{"formula": "BF2", "sg": "#14", "expt.": "volume 14.07 Å³/atom (diffraction)", "xc": "HSE06+D3", "cell volume per atom [Å^3/atom]": 13.7}
{"formula": "Zr3CP", "sg": "#63", "xc": "HSE12", "theoretical bandgap energy [eV]": 0.00}